{"compound": "hexagonal CaAl2P2", "space_group": "P6_3/mmc", "method": "HSE06 hybrid DFT", "calculated direct band gap [eV]": 2.47, "ρ_calc [g/cm^3]": 2.43, "E_compound − E_competing phases [meV per atom]": 17}
{"compound": "YGG (Y3Ga5O12)", "method": "HSE06 hybrid DFT", "calculated direct band gap [eV]": 5.36, "calculated Eg (with SOC) [eV]": 5.35, "ρ_calc [g/cm^3]": 5.79, "E_compound − E_competing phases [meV per atom]": -49, "experiment": "optical gap = 5.5 eV (295 K, absorption onset), band gap = 6.6 eV (garnet, 298 K), density = 5.79 g/cm³ (single crystal)"}
{"compound": "rhombohedral KLaTe2", "space_group": "R-3m", "method": "HSE06 hybrid DFT", "calculated direct band gap [eV]": 2.81, "calculated Eg (with SOC) [eV]": 1.91}
{"compound": "rhombohedral ordered MgTe0.5Se0.5", "space_group": "R3m", "method": "HSE06 hybrid DFT", "calculated direct band gap [eV]": 2.63, "calculated Eg (with SOC) [eV]": 2.34}
{"compound": "orthorhombic SnO", "space_group": "Cmce", "method": "HSE06+D3", "calculated direct band gap [eV]": 2.35, "calculated Eg (with SOC) [eV]": 1.86, "ρ_calc [g/cm^3]": 6.68, "E_compound − E_competing phases [meV per atom]": 218, "experiment": "SnO (P4/nmm): smallest direct gap = 2.5 eV, band gap = 0.7 eV; SnO (tetragonal, P4/nmm): density = 6.446 g/cm³ (273 K)"}
{"compound": "marcasite LiO2", "method": "HSE06 hybrid DFT", "calculated direct band gap [eV]": 2.38}
{"compound": "orthorhombic CaV3O6", "space_group": "Immm", "method": "HSE06 hybrid DFT", "calculated direct band gap [eV]": 1.46}
{"compound": "monoclinic Ti(CO3)2", "space_group": "P2_1/c", "system": "spin-restricted", "method": "r2SCAN meta-GGA", "calculated direct band gap [eV]": 2.43}
{"compound": "rock-salt GeSe", "method": "HSE06 hybrid DFT", "calculated direct band gap [eV]": 0.15, "experiment": "GeSe (Pnma): smallest direct gap = 1.15 eV (single crystal, room-temperature absorption)"}
{"compound": "monoclinic ordered Sr0.25Ca0.75O", "space_group": "C2/m", "method": "HSE06 hybrid DFT", "calculated direct band gap [eV]": 5.42}
{"compound": "tetragonal ZnGa2S4", "space_group": "P-42m", "method": "HSE06 hybrid DFT", "calculated direct band gap [eV]": 3.14, "ρ_calc [g/cm^3]": 3.76, "E_compound − E_competing phases [meV per atom]": 10, "experiment": "ZnGa2S4 (phase not stated): density = 3.8 g/cm³ (structure assignment uncertain)"}
{"compound": "monoclinic Hg2BeTe3", "space_group": "Cc", "method": "HSE06 hybrid DFT", "calculated direct band gap [eV]": 1.16, "calculated Eg (with SOC) [eV]": 0.89}
{"compound": "ZrW2O8", "space_group": "P213", "method": "HSE06 hybrid DFT", "calculated direct band gap [eV]": 5.28, "experiment": "band gap = 4.0 eV (powder)"}
{"compound": "orthorhombic TmGaS3", "space_group": "Ama2", "method": "HSE06 hybrid DFT", "remark": "4f levels left out", "calculated direct band gap [eV]": 2.94}
{"compound": "K2CuNbSe4", "space_group": "Fddd", "method": "r²SCANh", "calculated direct band gap [eV]": 2.67, "calculated Eg (with SOC) [eV]": 2.49, "ρ_calc [g/cm^3]": 3.87, "E_compound − E_competing phases [meV per atom]": -4}
{"compound": "B3 MgS", "method": "r²SCAN+rVV10", "calculated direct band gap [eV]": 4.12}
{"compound": "Ba4Bi2O", "space_group": "I4/mmm", "method": "HSE06 hybrid DFT", "calculated direct band gap [eV]": 1.08, "calculated Eg (with SOC) [eV]": 0.50, "ρ_calc [g/cm^3]": 6.24, "E_compound − E_competing phases [meV per atom]": 6}
{"compound": "spinel Sn3N4", "space_group": "Fd-3m", "method": "HSE06 hybrid DFT", "calculated direct band gap [eV]": 1.71, "experiment": "band gap = 1.6 eV (powder, soft X-ray absorption and emission spectroscopy)"}
{"compound": "orthorhombic CaTeO4", "space_group": "Pbcn", "method": "HSE06 hybrid DFT", "calculated direct band gap [eV]": 4.36, "calculated Eg (with SOC) [eV]": 4.36}
{"compound": "rhombohedral AlS", "space_group": "R-3m", "method": "HSE06 hybrid DFT", "calculated direct band gap [eV]": 3.31}
{"compound": "CuZn2InSe4", "space_group": "I-42m", "method": "HSE06 hybrid DFT", "calculated direct band gap [eV]": 1.47}
{"compound": "Ag2InGaSe4", "space_group": "I-4", "method": "HSE06 hybrid DFT", "calculated direct band gap [eV]": 1.18, "calculated Eg (with SOC) [eV]": 1.11, "ρ_calc [g/cm^3]": 5.58, "E_compound − E_competing phases [meV per atom]": 1, "experiment": "AgGa0.5In0.5Se2 (alloy, I-42d): band gap = 1.4 eV (optical transmission edge)"}
{"compound": "olivine-type Mn2SiS4", "method": "HSE06 hybrid DFT", "calculated direct band gap [eV]": 2.52}
{"compound": "tetragonal Ag2CuPTe4", "space_group": "I-4", "method": "HSE06 hybrid DFT", "calculated direct band gap [eV]": 0.53}